First-principles data

A Cd_W center in W2C (P-31m) (1 in 18) was studied in r²SCAN, where its density of electronic states g(E) within roughly 0.4 eV on either side of the Fermi level equals 0.460 states/eV per atom.
Within DFT-LDA, a neutral V_Ga center (site 3 of 4) in YZr2Ga9 (P4/mmm) (24-atom cell) is found to have a density of electronic states g(E) within roughly 0.4 eV on either side of the Fermi level of 0.344 states/eV per atom.
A neutral O vacancy (next to 1 Co, 2 Cr and 1 Fe) in CoCrFeO4 (Imma) (28-atom cell) was studied in GGA-PBEsol (remark: not the ground state), where its density of electronic states g(E) within roughly 0.4 eV on either side of the Fermi level equals 0.640 states/eV per atom, its spin polarization ratio near the Fermi energy equals -39.99 %, its total spin magnetic moment of the cell equals 27.99 μB and its largest local spin magnetic moment μ_spin equals 3.350 μB.
Within HSE12s, a Ga_Si center (site 2 of 5) in Si4C (Imm2) (1 in 40) is found to have a density of electronic states g(E) within roughly 0.4 eV on either side of the Fermi level of 0.065 states/eV per atom.
Within SOGGA, an Y_Zr center in ordered Hf0.5Zr0.5CuSn2 (P4mm) (1 in 4) is found to have a density of electronic states g(E) within roughly 0.4 eV on either side of the Fermi level of 0.417 states/eV per atom.
Te substituting for S (next to 2 Mo and 1 V) in ZrMo2VS8 (Pmm2) (1 in 16) was studied in DFT-LDA, where its density of electronic states g(E) within roughly 0.4 eV on either side of the Fermi level equals 0.580 states/eV per atom.
Within HSE, an Ag_Ni center in RhCo3Ni2Al6 (Fmmm) (1 in 4) is found to have a density of electronic states g(E) within roughly 0.4 eV on either side of the Fermi level of 0.193 states/eV per atom, a spin polarization ratio near the Fermi energy of 13.21 %, a total spin magnetic moment of the cell of 7.983 μB and a largest local spin magnetic moment μ_spin of 1.564 μB.
Within rev-vdW-DF2, SrTi4O8 (R-3m) is found to have a density of electronic states g(E) within roughly 0.4 eV on either side of the Fermi level of 0.600 states/eV per atom.
Within DFT-LDA, a neutral V_Ba center in Ba2TiTaO6 (Fm-3m) (40-atom cell) is found to have a density of electronic states g(E) within roughly 0.4 eV on either side of the Fermi level of 0.186 states/eV per atom.
In experiments on MnCo2Ge (Fm-3m), the ordered moment is 3.25 μB (for Mn, XMCD). Within r²SCAN, MnCo2Ge (Fm-3m) is found to have a density of electronic states g(E) within roughly 0.4 eV on either side of the Fermi level of 0.373 states/eV per atom, a spin polarization ratio near the Fermi energy of 57.75 % and a largest local spin magnetic moment μ_spin of 3.257 μB.
Within GGA-PBEsol, a neutral Co-on-Se antisite in shandite Co3Sn2Se2 (R-3m) (28-atom cell) is found to have a density of electronic states g(E) within roughly 0.4 eV on either side of the Fermi level of 0.769 states/eV per atom, a spin polarization ratio near the Fermi energy of -6.68 % and a largest local spin magnetic moment μ_spin of 1.142 μB.
Within r²SCAN, a Zn_Cu center in Ba2Pd6CuP (R-3m) (1 in 4) is found to have a density of electronic states g(E) within roughly 0.4 eV on either side of the Fermi level of 0.422 states/eV per atom.
A neutral N_i center in UPd5Al2 (Fmmm) (32-atom cell) was studied in HSE, where its density of electronic states g(E) within roughly 0.4 eV on either side of the Fermi level equals 0.261 states/eV per atom, its spin polarization ratio near the Fermi energy equals 2.52 %, its total spin magnetic moment of the cell equals 8.751 μB and its largest local spin magnetic moment μ_spin equals 1.902 μB.
Within MS-B86bl, SrMg6Al2 (P4/mmm) is found to have a density of electronic states g(E) within roughly 0.4 eV on either side of the Fermi level of 0.436 states/eV per atom.
La2PtAl3 (R-3m) was studied in DFT-LDA, where its density of electronic states g(E) within roughly 0.4 eV on either side of the Fermi level equals 0.611 states/eV per atom.
Within BEEF-vdW, ordered SnSi1.5Ge1.5C (I-4m2) is found to have a density of electronic states g(E) within roughly 0.4 eV on either side of the Fermi level of 0.117 states/eV per atom.
A neutral La_i center in La2NiAg (P21/m) (32-atom cell) was studied in vdW-DF2, where its density of electronic states g(E) within roughly 0.4 eV on either side of the Fermi level equals 0.940 states/eV per atom.
A neutral Gd_Pd center in GdPd2O4 (I41/a) (28-atom cell) was studied in HSE, where its density of electronic states g(E) within roughly 0.4 eV on either side of the Fermi level equals 0.051 states/eV per atom, its spin polarization ratio near the Fermi energy equals -1.36 %, its total spin magnetic moment of the cell equals 34 μB and its largest local spin magnetic moment μ_spin equals 6.931 μB.
Within r²SCAN, an Al_Ga center (next to 8 Ga, 2 Mg and 2 Zn) in ordered Mg0.5Zn0.5Ga3 (P4/mmm) (1 in 24) is found to have a density of electronic states g(E) within roughly 0.4 eV on either side of the Fermi level of 0.343 states/eV per atom.
Within PBEsol+D3(BJ), YbBi2O4I (P4/mmm) is found to have a density of electronic states g(E) within roughly 0.4 eV on either side of the Fermi level of 0.596 states/eV per atom.
Br substituting for Se (site 2 of 4) in Ta7Se12 (C2/m) (1 in 24) was studied in rVV10, where its density of electronic states g(E) within roughly 0.4 eV on either side of the Fermi level equals 0.516 states/eV per atom.
Experiment gives CoSi2 (Fm-3m) a Young's modulus of 160 GPa, a C11 of 225 GPa (single crystal, 298 K, ultrasonic), a C12 of 138 GPa (single crystal, 298 K, ultrasonic) and a C44 of 84 GPa (single crystal, 298 K, ultrasonic). Within r²SCAN, fluorite-type CoSi2 is found to have a density of electronic states g(E) within roughly 0.4 eV on either side of the Fermi level of 0.299 states/eV per atom, a Hill shear modulus of 86.42 GPa, a Hill Young's modulus E_H of 226.6 GPa, a C11 of 279.4 GPa, a C12 of 159.9 GPa and a C44 of 110.7 GPa.
Pd12Au3Bi (P4/mmm) was studied in r²SCAN, where its density of electronic states g(E) within roughly 0.4 eV on either side of the Fermi level equals 1.034 states/eV per atom.
An In_Si center (5-fold site) in ordered CaZn2Ge0.5Si1.5 (C222) (1 in 9) was studied in vdW-DF2, where its density of electronic states g(E) within roughly 0.4 eV on either side of the Fermi level equals 0.221 states/eV per atom.